[rVV10] rhombohedral Cd3ZnSe2Te2 (R3m, No. 160): calculated VBM–CBM gap = 0.00 eV
[LDA] triclinic Li2InAlS2Se2 (P1, No. 1) (remark: doubtful: it includes the strain energy of another functional's geometry): formation energy = -1.08 eV atom⁻¹
[HISS] cubic IrGaGe (F-43m, No. 216), cell parameters taken from CoGaGe: calculated VBM–CBM gap = 0.00 eV
[AM05] tetragonal AuCu4 (I4/m, No. 87): electronic DOS in a window of about ±0.2 eV centered on the Fermi energy = 0.293 states/eV per atom
[HSE06] tetragonal YAuZnAl2 (I4mm, No. 107), cell parameters taken from YCuZnAl2: electronic DOS in a window of about ±0.2 eV centered on the Fermi energy = 0.294 states/eV per atom
[rev-vdW-DF2] orthorhombic MnCo3B2 (Fmm2, No. 42): calculated VBM–CBM gap = 0.00 eV
[HSE06] monoclinic NiP2 (C2/c): calculated minimum direct band gap = 1.530 eV; vs observed: band gap 0.5 eV (monoclinic, polycrystal, thermal gap, extrapolated to 0 K, resistivity versus temperature)
[MACE-MPA-0 (machine-learned potential)] orthorhombic Zr2RuSi2 (Immm, No. 71): lowest q = 0 optical phonon frequency ν_opt (minus sign if imaginary) = 122.9 1/cm
[PBEsol] AlGeP (P3m1): second-order elastic constant C13 = 38.84 GPa, second-order elastic constant C33 = 161.1 GPa, second-order elastic constant C44 = 40.69 GPa, νH = 0.254, estimated Vickers hardness (empirical correlation) = 7.095 GPa, longitudinal sound speed in the polycrystalline material = 6.473 km s⁻¹
[PBEsol] delafossite PdCoO2 (R-3m, No. 166), (0001) biaxial strain, ε∥ = +2.4%, ε⊥ = 0: lowest q = 0 optical phonon frequency ν_opt (minus sign if imaginary) = 159.4 1/cm
[HISS] orthorhombic In3Ga2P3As2 (Imm2, No. 44), ε_biax = +2% in the (001) plane: calculated minimum direct band gap = 1.533 eV, energy difference ΔE with respect to the unstrained lattice = 6.862 meV/atom, mean biaxial stress (tension positive) = 2.233 GPa
[r2SCAN] Ti6MoAlC4 (P-6m2): D_calc = 5.056 g/cc, average nearest-neighbor distance = 2.228 angstrom, a-axis lattice constant = 3.032 angstrom, unit cell dimension c = 18.90 angstrom, mean bond length between the Mo site and its 12 nearest neighbours = 2.980 angstrom
[HSE06] beta-tellurium trioxide, ε_biax = -1.6% in the (10-10) plane: calculated VBM–CBM gap = 3.16 eV; vs observed: unstrained TeO3 (R-3c): band gap 3.1 eV (reanalysis of a published diffuse reflectance spectrum)
[HSE06] orthorhombic NbTaMo4 (Cmmm, No. 65): bulk modulus = 259 GPa
[HSE06] tetragonal NiAgCu2 (P4mm, No. 99) (remark: doubtful: it includes the strain energy of another functional's geometry): formation energy = 0.18 eV atom⁻¹
[LDA] Mo3S5Se (P3m1): hole conductivity effective mass (directional harmonic mean) = 0.840 m_0